In experiments on PdSe2 (puckered pentagonal layered, Pbca), the work function is 4.88 eV (film, 20 layers, Kelvin probe force microscopy). We ran GGA-PBEsol on the (001) surface of cubic palladium diselenide (9.4 Å film) and found that its E_vac − E_F is 4.92 eV.
We ran GGA-PBEsol on the (001) surface of GeSi3 (space group P2/m) (20.1 Å film, hydrogen-capped) and found that its calculated band gap is 0.44 eV.
When AlInO3 (space group C2/m, No. 12) is calculated with GGA-PBE, the mass per unit volume is 5.592 g/cc, the average nearest-neighbor distance is 1.945 angstrom, the unit-cell parameter a is 11.31 angstrom, the length of lattice vector b is 3.092 angstrom, the c-axis length is 6.662 angstrom and the cell angle beta (conventional cell) is 104.7 degrees.
When a neutral missing As atom (next to 1 Ga and 3 In) in GaIn2As2Sb (space group P3m1, No. 156) (24-atom cell) is calculated with revPBE, the density of states within about 0.4 eV of the Fermi energy is 0.186 states/eV per atom.
When V2Nb4C3 (space group C2/m, No. 12) is calculated with GGA-PBE, the density of states within about 0.2 eV of the Fermi energy is 0.559 states/eV per atom.
As measured, ZrC (Fm-3m) has a mean surface energy of 0.9 J/m². When the (001) surface of rock-salt zirconium carbide (14.1 Å film) is calculated with optB88-vdW (remark: doubtful: it includes the strain energy of another functional's geometry), the surface energy is 1.87 J/m^2.
When the (010) surface of PtIrGeSi (space group Pmc21, No. 26) (6.1 Å film) is calculated with GGA-PBEsol, the density of states within about 0.2 eV of the Fermi energy is 0.311 states/eV per atom.
We ran GGA-PBE on N on the O site (next to 6 Mg) in ZnMg2O3 (space group P-3m1, No. 164) (1 in 27) and found that its unit-cell parameter a is 3.041 angstrom, its c-axis length is 7.376 angstrom, its average distance from the dopant site to its 6 nearest neighbors is 2.157 angstrom and its relative change in volume per atom is 0.492 %.
When As on the Te site in a sheet of Sb2Se2Te (14.3% As) is calculated with HSE06 hybrid DFT, the calculated maximum gap around the Fermi energy is 0.878 eV, the calculated energy of the lowest unoccupied state relative to the highest occupied state is 0.102 eV, the total magnetization of the cell is 1 μ_B and the maximum local spin moment is 0.086 μ_B.
We ran GGA-PBE on the (0001) surface of MnCo2 (space group P-3m1) (11.9 Å film) (remark: doubtful: it includes the strain energy of another functional's geometry) and found that its surface energy is 2.19 J/m^2.
We ran r2SCAN meta-GGA on the (11-20) surface of Si3C (space group P3m1, No. 156) (10.1 Å film) and found that its calculated band gap is 0.00 eV.
When the (11-20) surface of Al5CuNiPt2 (space group P3m1, No. 156) (6.1 Å film) is calculated with GGA-PBE (remark: doubtful: it includes the strain energy of another functional's geometry), the surface energy is 1.40 J/m^2.
When Cu4ZrPd3 (space group Im-3m) is calculated with r2SCAN meta-GGA, the calculated band gap is 0.00 eV.
When a neutral missing N atom (site 1 of 2) in Ba3Si6N4O9 (space group P3, No. 143) (44-atom cell, from the pure elements) is calculated with GGA-PBEsol, the ΔE_f is 6.19 eV.
In experiments on bulk RuGe (B20 cubic, P213), the band gap is 0.15 eV (ceramic, electrical resistivity). We ran GGA-PBEsol on the (110) surface of RuGe (space group Pm-3m, No. 221) (17.0 Å film) and found that its calculated band gap is 0.00 eV.
When trigonal dititanium carbide (space group R-3m, No. 166) is calculated with GGA-PBE, the average volume per atom is 13.2 Å³ per atom.
When a neutral S self-interstitial in ordered W0.25Mo0.75S2 (space group Pmm2, No. 25) (24-atom cell) is calculated with PBE+D3(BJ) (remark: doubtful: the cells may differ in a second way, such as a distortion that only some of them made, so their differences needn't come from the stated change), the maximum host-atom displacement Δr_max is 0.980 angstrom.
We ran PET-OMat-S (machine-learned potential) on W2Ta4CN5 (space group Pm, No. 6) and found that its heat of formation is -0.80 eV atom⁻¹.
When ordered Zr1.5Ti0.5N (space group Amm2, No. 38) is calculated with GGA-PBE, the density of states within about 0.2 eV of the Fermi energy is 0.522 states/eV per atom, the Voigt–Reuss–Hill shear modulus is 92.13 GPa and the Young's modulus (Voigt–Reuss–Hill average) is 235.9 GPa.
When InBi (space group P4/nmm) is calculated with r²SCAN+D3(BJ), the density of states within about 0.4 eV of the Fermi energy is 0.279 states/eV per atom.
When the (110) surface of ordered Nb0.5Ta0.5C (space group P4/mmm, No. 123) (11.1 Å film) is calculated with GGA-PBE, the E_vac − E_F is 3.72 eV.
We ran HSE06@PBE on the (0001) surface of K3P (potassium phosphide) (space group P63/mmc, No. 194) (20.3 Å film) and found that its ionisation energy is 2.56 eV.
We ran GGA-PBEsol on Ni2Co3Si10 (space group C2/m, No. 12) and found that its density of states within about 0.4 eV of the Fermi energy is 0.228 states/eV per atom.
We ran revTPSS on a sheet of B2CSe (remark: doubtful) and found that its E_vac − E_CBM is 3.28 eV.